First-principles data

- Ga5PAs4 (R3m), +1% biaxial strain in the (0001) plane, other dimensions held: GGA-PBE energy difference ΔE with respect to the unstrained lattice 2.027 meV atom⁻¹, mean in-plane stress σ∥ (positive = tensile) 1.542 GPa
- tetragonal SrCa2F6 (I4/mmm), (001) biaxial strain, ε∥ = +2%, ε⊥ = 0: r2SCAN+D3(BJ) (remark: without LO-TO splitting) highest optical phonon frequency at Γ 398 cm-1
- trigonal ordered AlSe0.75S0.25 (P3m1), (0001) plane strained biaxially by -1.5%: PBE+D3(BJ) (0001) out-of-plane strain 0.793 %
- rhombohedral SnSi6C7 (R3m), +3% axial strain in the [11-20] direction: r²SCAN hole effective mass (harmonic mean over directions) 0.594 m0
- trigonal Rb3As5O9 (P31m), in the Cs3As5O9 lattice: LDA hole effective mass (harmonic mean over directions) 1.909 m0
- PtNiSi2 (Pmn21): GGA-PBE average volume per atom 14 Å3/atom
- orthorhombic SnPb3S4 (Cmmm), P = 2 GPa: r²SCAN average volume per atom 25 Å3/atom
- orthorhombic ScPb2NbO6 (Pmm2): MACE-MPA-0 (machine-learned potential) min. optical phonon freq. at Γ (imag. as negative) -87.94 cm-1
- hexagonal Co6TiSiGe5 (P6mm), -0.75% axial strain in the [0001] direction: MACE-MPA-0 (machine-learned potential) average volume per atom 13 Å3/atom
- NbSnSe4, 2D sheet: GGA-PBEsol average nearest-neighbor distance 2.612 Å, thickness d from the bottommost to the topmost atom 3.150 Å, a-axis lattice constant 3.573 Å, lattice parameter b 6.724 Å, avg. NN distance at the Nb site (6 neighbors) 2.595 Å
- alpha-SnSe (Pnma): GW (G0W0@PBE) (remark: doubtful) computed Eg (direct) 0.926 eV; vs expt.: smallest direct gap 1.05 eV (orthorhombic layered Pmcn, 300 K, polarised white-light reflection/transmission)
- rock-salt NbN: r²SCAN density of states within about 0.2 eV of the Fermi energy 0.488 states/eV per atom
- fluorite-type PtAl2 (Fm-3m): GGA-PBE average volume per atom 18 Å3/atom; vs expt.: volume 17.20 Å³/atom (diffraction)
- In2PSb (P3m1): GGA-PBEsol stiffness matrix element C44 21.12 GPa, isotropic Poisson ratio (VRH) 0.302, estimated Vickers hardness (empirical correlation) 3.543 GPa, polycrystalline longitudinal elastic wave velocity vl 3.943 km s⁻¹, aggregate shear-wave velocity VS 2.100 km s⁻¹, Debye temperature from elastic constants 225.2 K
- rhombohedral NaAgIBr (R3m): WC formation energy -0.9 eV per atom
- tetragonal Pb3ZrTi2O9 (P4mm), +0.8% axial strain in the [001] direction: MACE-MPA-0 (machine-learned potential) energy difference ΔE with respect to the unstrained lattice 0.071 meV atom⁻¹, uniaxial stress (tension positive) 0.202 GPa
- monoclinic ordered Ga0.5Sc0.5N (Cm): GGA-PBE average volume per atom 13 Å3/atom
- cubic PbSrZrSnO6 (F-43m): GGA-PBEsol (remark: doubtful) me* 0.38 m0
- Ba2CaTi3O9 (Amm2), +1.5% biaxial strain in the (001) plane, other dimensions held: GGA-PBEsol hole effective mass (harmonic mean over directions) 1.275 m0
- tetragonal Co3TeF12 (I4/mmm): PBE+U average volume per atom 16 Å3/atom
- rhombohedral Li4AgInSn2 (R-3m), +1.5% axial strain in the [11-20] direction: PET-OMat-S (machine-learned potential) average volume per atom 19 Å3/atom
- orthorhombic AgPt2ScO4 (Immm): GGA-PBE (remark: doubtful: it relaxed to a cell whose proportions differ from the given one's by over 8%) density of states within about 0.2 eV of the Fermi energy 0.677 states/eV per atom
- SnGe (P3m1): PET-OMAD-S (machine-learned potential) average volume per atom 29 Å3/atom
- rhombohedral Li2MnV3O8 (R3m), at 2 GPa, starting from the R3 structure: GGA-PBE net magnetization 0.6 μB/atom
- TiTaCo2Al8 (Imm2), +2% biaxial strain in the (001) plane: GGA-PBEsol density of states within about 0.4 eV of the Fermi energy 0.699 states/eV per atom, electron spin polarization in an energy window around EF 0.64 %, highest spin moment of any atom 0.151 μB, energy difference ΔE with respect to the unstrained lattice 7.901 meV atom⁻¹, mean in-plane stress σ∥ (positive = tensile) 4.309 GPa
- rock-salt YSb (Fm-3m): AM05 K0 68 GPa; vs expt.: bulk modulus 66 GPa (NaCl type)
- Mn3Ga (Pm-3n), +0.5% uniaxial strain along [111]: GGA-PBEsol density of states within about 0.2 eV of the Fermi energy 1.428 states/eV per atom, electron spin polarization in an energy window around EF 32.09 %, highest spin moment of any atom 0.298 μB, energy difference ΔE with respect to the unstrained lattice 0.161 meV atom⁻¹, uniaxial stress (tension positive) 1.006 GPa; vs expt.: unstrained Mn3Ga (D0_22, I4/mmm): ordered moment 3.29 μB (for Mn, 2b site, total magnitude, tilted 21 deg from c-axis, neutron diffraction)
- tetragonal BaSnO2Te (P4/mmm): r²SCAN (remark: doubtful) density of states within about 0.2 eV of the Fermi energy 0.198 states/eV per atom
- monoclinic SiO2 (C2/c), -2.25% axial strain in the [100] direction: GLLB-SC computed band-gap energy 10.2 eV; vs expt.: unstrained SiO2 (phase not stated): band gap 9.0 eV (300 K)
- 4H-SiC (P63mc), +0.8% biaxial strain in the (0001) plane: PET-MAD-S 1.6 (machine-learned potential) energy difference ΔE with respect to the unstrained lattice 2.248 meV atom⁻¹, mean in-plane stress σ∥ (positive = tensile) 4.291 GPa
- AgBiPCl, 2D sheet, biaxial in-plane strain ε = +2%: LDA (remark: doubtful) electron affinity (EA) 4.1 eV
- monoclinic YGa2AlN4 (Pm): r2SCAN+rVV10 me* 0.22 m0